Simulation summary

alpha-Ga2O3 (R-3c)
functional: GGA-PBEsol
average volume per atom: 9.7 Å³ per atom
experimental value: Ga2O3 (C2/m): volume 10.44 Å³/atom (273 K, diffraction)

ScAlN2 (scandium aluminum nitride) (P3m1, No. 156), +1.5% uniaxial strain along [0001], other dimensions held
functional: SevenNet-l3i5+D3(BJ) (machine-learned potential)
strain energy Es: 1.707 meV/atom
uniaxial tensile stress (negative in compression): 2.974 GPa

GeSi2C2Sn (P3m1), +0.8% uniaxial strain along [11-20]
functional: GGA-PBEsol
mean lateral strain ε_lat: -0.206 %

Cs2PbSnI6 (cesium lead tin iodide) (P4/mmm, No. 123)
functional: PET-OMAD-S (machine-learned potential)
remark: without LO-TO splitting
highest Γ-point phonon frequency: 114 cm^-1

RuCoCuAl3 intermetallic (Amm2, No. 38), +1.2% uniaxial strain along [100]
functional: GGA-PBE
maximum distance from Cu to its first-shell neighbors: 3.042 angstrom
mean lateral strain ε_lat: -0.428 %

TaNbO4 (tantalum niobium oxide) (Cmmm, No. 65)
functional: DFT-LDA
near-Fermi-level density of states (DOS, window half-width ≈ 0.2 eV): 0.469 states/eV per atom

Hg3S2Te (I-4m2, No. 119), on the lattice of Cd3S2Te
functional: WC
Debye temperature from elastic constants: 130.0 K

Ga2Al4As3Sb3 (Cm, No. 8)
functional: PBE+D3(BJ)
remark: doubtful
reciprocal of the direction-averaged inverse hole effective mass: 0.144 m_e

TiP2S6 (Fdd2)
functional: GGA-PBEsol
lattice constant a: 7.792 angstrom
unit cell dimension b: 11.31 angstrom
c-axis lattice parameter: 21.02 angstrom
theoretical density: 2.167 g/cm^3
⟨dNN⟩: 2.072 angstrom
experimental value: a = 7.44, b = 10.842, c = 21.535 Å (diffraction, on the paper's own axes)

MnSbSe2I (C2/m, No. 12), spins ferromagnetic
functional: r2SCAN meta-GGA
largest atomic spin magnetic moment: 4.448 Bohr magnetons

MgGe2Br6 (P-3m1)
functional: rVV10
wavenumber of the lowest-lying optical phonon at the Brillouin zone centre (negative if imaginary): 17.04 cm^-1

GeSi2O6 (C2)
functional: GW (G0W0@PBE)
theoretical band gap Eg: 7.66 eV

BaSeS (Cc, No. 9)
functional: GGA-PBEsol
lattice constant a: 9.330 angstrom
unit cell dimension b: 4.828 angstrom
c-axis lattice parameter: 9.156 angstrom
theoretical density: 4.494 g/cm^3
⟨dNN⟩: 2.582 angstrom
conventional unit cell angle β: 117.1 deg

Sn2GeSi (Pmm2, No. 25), +1% biaxial strain in the (001) plane, other dimensions held
functional: DFT-LDA
⟨dNN⟩: 2.546 angstrom
min. Sn–1NN distance: 2.592 angstrom
maximum distance from Sn to its first-shell neighbors: 2.751 angstrom

KSrCO3F (P-6m2), +3% uniaxial strain along [0001]
functional: r2SCAN meta-GGA
remark: doubtful
reciprocal of the direction-averaged inverse hole effective mass: 1.954 m_e

AlGaP2 (aluminum gallium phosphide) (P3m1, No. 156), +2% biaxial strain in the (0001) plane
functional: GLLB-SC
me*: 0.16 m_e

CdMgGa4O8 (cadmium magnesium gallium oxide) (F-43m, No. 216), +2% biaxial strain in the (001) plane, other dimensions held
functional: HSE06@PBE
theoretical lowest direct bandgap: 3.579 eV

BiSi3 (bismuth silicide) (Im-3m, No. 229), +2% biaxial strain in the (001) plane, other dimensions held
functional: GGA-PBEsol
near-Fermi-level density of states (DOS, window half-width ≈ 0.2 eV): 0.557 states/eV per atom
strain energy Es: 10.27 meV/atom
⟨σ∥⟩ (tension positive): 3.945 GPa

paraelectric LiNbO3, +1% biaxial strain in the (0001) plane
functional: GGA-PBE
strain perpendicular to the (0001) plane: -0.712 %

GeBiSbTe4 (I-4m2, No. 119)
functional: GGA-PBE
lattice constant a: 6.168 angstrom
c-axis lattice parameter: 12.26 angstrom
theoretical density: 6.509 g/cm^3
⟨dNN⟩: 3.030 angstrom

TaNbN2 (P3m1), at 5 GPa
functional: GGA-PBEsol
near-Fermi-level density of states (DOS, window half-width ≈ 0.4 eV): 0.300 states/eV per atom

6H-perovskite LaBa3Ru2O9
functional: GGA-PBE
average volume per atom: 15.6 Å³ per atom

NdCrO3 (neodymium chromium oxide) (Pm-3m, No. 221)
functional: WC
remark: not the ground state
near-Fermi-level density of states (DOS, window half-width ≈ 0.2 eV): 1.500 states/eV per atom
spin polarization ratio near the Fermi energy: 99.46 %
largest atomic spin magnetic moment: 3.227 Bohr magnetons
experimental value: NdCrO3 (orthorhombic perovskite, Pnma): ordered moment 2.6 μB (for Cr, neutron diffraction)

KYHf2O6 (potassium yttrium hafnium oxide) (P4/mmm, No. 123)
functional: MACE-MPA-0 (machine-learned potential)
wavenumber of the lowest-lying optical phonon at the Brillouin zone centre (negative if imaginary): -154.2 cm^-1